{"compound": "Ga₅As₄Sb", "space_group": "I4̄m2", "method": "DFT-r2SCAN", "remark": "without LO-TO splitting", "highest optical phonon frequency at Γ [cm-1]": 272}
{"compound": "Lu₂Pd₂Si", "space_group": "Immm", "method": "DFT-PBEsol", "bulk elastic modulus [GPa]": 123}
{"compound": "K₂FeGeTe₄", "space_group": "I4̄2m", "system": "-1% uniaxial strain along [001]", "method": "DFT-r2SCAN", "net spin moment [μB per atom]": 0.50}
{"compound": "Pb₂TiNbO₆", "space_group": "P4/mmm", "method": "DFT-r2SCAN", "frequency of the lowest Γ-point optical mode (negative values denote imaginary frequencies) [cm-1]": -45.58}
{"compound": "TiRhPdCu", "space_group": "Pmmm", "system": "on the lattice of ZrRhPdCu", "method": "vdW-DF3-opt1", "mean density of states in a window of roughly ±0.2 eV centred on EF [states/eV per atom]": 0.341, "⟨vF⟩ [10⁵ m/s]": 2.821}
{"compound": "Rb₄MgP₂", "space_group": "R3̄m", "method": "DFT-PBEsol", "ΔHf [eV/atom]": -0.30}
{"compound": "Ti₂CoRuPt₂Al₂", "space_group": "C222", "method": "DFT-HSE06", "bulk elastic modulus [GPa]": 205}
{"compound": "normal spinel MgAl₂O₄", "method": "DFT-PBEsol", "frequency of the lowest Γ-point optical mode (negative values denote imaginary frequencies) [cm-1]": 254.3, "κl,avg (300 K) [W/mK]": 34.41, "mean phonon thermal conductivity κph at 300 K, excluding phonon-isotope scattering [W/mK]": 34.82, "experiment": "thermal conductivity 0.15 W/(cm K) (spinel, single crystal, 298 K)"}
{"compound": "In₅N₂PSbAs", "space_group": "Cm", "method": "DFT-r2SCAN", "frequency of the lowest Γ-point optical mode (negative values denote imaginary frequencies) [cm-1]": 41.11}
{"compound": "AgNCO", "space_group": "P2₁/m", "system": "+2% biaxial strain in the (001) plane, other dimensions held", "method": "r2SCAN+D3(BJ)", "theoretical bandgap energy [eV]": 3.33}
{"compound": "ZnBr3", "space_group": "C2", "method": "DFT-r2SCAN", "speed of sound (shear waves, polycrystal) [km/s]": 1.114, "Debye temperature (elastic) [K]": 114.1}
{"compound": "PtNiTe₄", "space_group": "C2/m", "method": "optB88-vdW", "bulk elastic modulus [GPa]": 48}
{"compound": "LaCu", "space_group": "R-3m", "system": "on the lattice of SrCu", "method": "DFT-HSE06", "remark": "doubtful", "⟨vF⟩ [10⁵ m/s]": 2.886}
{"compound": "Heusler FeCo₂Ga", "method": "DFT-HSE06", "net spin moment [μB per atom]": 1.56, "experiment": "saturation moment per atom 1.292 μB"}
{"compound": "PdFeOTe", "space_group": "P4/nmm", "system": "at 3 GPa", "method": "DFT-PBEsol", "mean density of states in a window of roughly ±0.2 eV centred on EF [states/eV per atom]": 0.789, "spin polarization near EF [%]": -39.35, "maximum local spin moment [μB]": 2.656}
{"compound": "CaYTeSe", "space_group": "R3m", "method": "DFT-r2SCAN", "bulk resistivity × MFP, basal plane [10⁻¹⁶ Ω m²]": 18.01, "ρ × λ parallel to the c axis [10⁻¹⁶ Ω m²]": 31.52}
{"compound": "Fe2P2O7", "space_group": "C2/m", "method": "WC", "remark": "doubtful: it includes the strain energy of another functional's geometry", "ΔHf [eV/atom]": -1.75}
{"compound": "Zr₄GaSnC₂", "space_group": "P6̄m2", "method": "HSE03", "remark": "without LO-TO splitting", "highest optical phonon frequency at Γ [cm-1]": 578}
{"compound": "Hg2Cd2Se2TeS", "space_group": "P1", "method": "DFT-HSE06", "ΔHf [eV/atom]": -0.49}
{"compound": "InBiO₄", "space_group": "P2/c", "method": "SOGGA11", "frequency of the lowest Γ-point optical mode (negative values denote imaginary frequencies) [cm-1]": 102.0}
{"compound": "AgSbS", "space_group": "C2/m", "system": "at 1.5 GPa", "method": "DFT-HSE06", "average volume per atom [Å3/atom]": 23.9}
{"compound": "Sr₂ZnPAs", "space_group": "Cmc2₁", "method": "PET-OMat-S+D3(BJ) (machine-learned potential)", "frequency of the lowest Γ-point optical mode (negative values denote imaginary frequencies) [cm-1]": 74.25, "κl,avg (300 K) [W/mK]": 1.747, "mean phonon thermal conductivity κph at 300 K, excluding phonon-isotope scattering [W/mK]": 1.755}
{"compound": "Mg₂LaY₃", "space_group": "P4/mmm", "method": "r2SCAN+SOC", "theoretical bandgap energy [eV]": 0.00}
{"compound": "Pt₂Co₄AlGa₅", "space_group": "I4/mmm", "method": "HSE12s", "mean density of states in a window of roughly ±0.4 eV centred on EF [states/eV per atom]": 0.203}